According to AM05, Mn₂AlPb in I4mm, No. 107 (in the Mn₂AlGe lattice) has a calculated energy band gap of 0.0 eV.
At the hybrid DFT (HSE06) level, B5N4Sb in I-4m2 shows a calculated energy band gap of 0.0 eV.
According to hybrid DFT (HSE06), LiTiRuSb in F4̄3m, No. 216 has a calculated energy band gap of 1.7 eV.
According to hybrid DFT (HSE06), Na₂SnGeCl₆ in R3, No. 146 (in the Na₂SnGeBr₆ lattice) (remark: doubtful: a control may not isolate what it is meant to, or may not be quite as described) has a calculated energy band gap of 5.2 eV.
According to hybrid DFT (HSE06), ordered GaP₀.₆As₀.₄ in I4̄m2, No. 119 has a calculated energy band gap of 2.1 eV. Experiment gives GaP0.6As0.4 (alloy, F-43m) a band gap of 2.1 eV (300 K).
According to AM05, ZrNiCu₄ in F4̄3m, No. 216 has a calculated energy band gap of 0.0 eV.
According to TASK, ordered Hg₀.₂₅Zn₀.₇₅Se in P3m1, No. 156 has a calculated energy band gap of 1.5 eV.
According to DFT (r2SCAN), Zr2VMo3N6 in P312 has a calculated energy band gap of 0.0 eV.
According to DFT (PBEsol), Zr₂AuGa in I4/mmm, No. 139 has a calculated energy band gap of 0.0 eV.
According to hybrid DFT (HSE06), Na₂AcLuS₄ in P2/m, No. 10 (in the Na₂AcLuSe₄ lattice) has a calculated energy band gap of 3.6 eV.
At the hybrid DFT (HSE06) level, CdZn₅S₄Se₂ in P3m1, No. 156 shows a calculated energy band gap of 2.5 eV.
According to HSE12s+SOC, ZrNbC2 in R3m has a calculated energy band gap of 0.0 eV.
According to hybrid DFT (HSE06), ZrRhPdAu in Pmmm has a calculated energy band gap of 0.0 eV.
According to hybrid DFT (HSE06), bct Si in I4/mmm, No. 139 (at 6 gigapascals) has a calculated energy band gap of 0.6 eV. As measured, Si (Fd-3m) at ambient pressure has a band gap of 1.17 eV (indirect).
At the rVV10+SOC level, VS₂ in R3̄m, No. 166 (remark: not the ground state; doubtful) shows a calculated energy band gap of 0.0 eV.
According to LAK, Sr₄Mg₂Sb₃As in Cm, No. 8 has a calculated energy band gap of 1.3 eV.
At the optB86b-vdW level, Ag3NiAl4 in P4/mmm shows a calculated energy band gap of 0.0 eV.
According to DFT (PBEsol), PtZn₂Si in P6₃/mmc, No. 194 (in the PtZn₂Al lattice) has a calculated energy band gap of 0.0 eV.
According to hybrid DFT (HSE06), MgCdHgMnO₄ in Cm, No. 8 (in the MgCdHgZnO₄ lattice) has a calculated energy band gap of 0.0 eV.
According to DD-RSH-CAM, Pb₆S₃SeTe₂ in C2/m, No. 12 (sheared by +5.4% between the [010] and [100] axes) has a calculated energy band gap of 0.5 eV.
According to DFT (r2SCAN), SrMgSSe in R3m has a calculated energy band gap of 2.9 eV.
According to TPSSh, Li₂ThSnSe₄ in P2/m, No. 10 has a calculated energy band gap of 1.4 eV.
According to hybrid DFT (HSE06), CsKTe in F4̄3m, No. 216 has a calculated energy band gap of 2.6 eV.
According to hybrid DFT (HSE06), ScSb₃Se₃Te₃ in Pm, No. 6 has a calculated energy band gap of 0.8 eV.
At the hybrid DFT (HSE06) level, ZnAl₂O₄ spinel in Fd3̄m, No. 227 (under biaxial strain of -0.5% in the (001) plane) shows a calculated energy band gap of 6.0 eV.
At the r2SCAN+D3(BJ) level, ZnIn3AsTe4 in P1 shows a calculated energy band gap of 1.2 eV.
According to DFT (PBEsol), Li₂SiF₆ in P3̄1m, No. 162 has a calculated energy band gap of 8.4 eV.
According to PBE0-1/3+SOC, HfTi₂Pt₄Bi₄ in I4̄2m, No. 121 has a calculated energy band gap of 1.8 eV.
At the HSE12+SOC level, LaCuZnGa2 in I-4m2 shows a calculated energy band gap of 0.0 eV.
According to WC, BaMg₂Ge₂ in I4/mmm, No. 139 (in the BaMg₂Au₂ lattice) has a calculated energy band gap of 0.0 eV.
At the evGW@r2SCAN level, BaSrScNbO₆ in Cm, No. 8 (+1% (001) biaxial strain, out-of-plane dimension fixed) shows a calculated energy band gap of 5.2 eV.
According to hybrid DFT (HSE06), Ga₃AlN₃P in R3m, No. 160 (under biaxial strain of -1% in the (0001) plane) has a calculated energy band gap of 0.9 eV.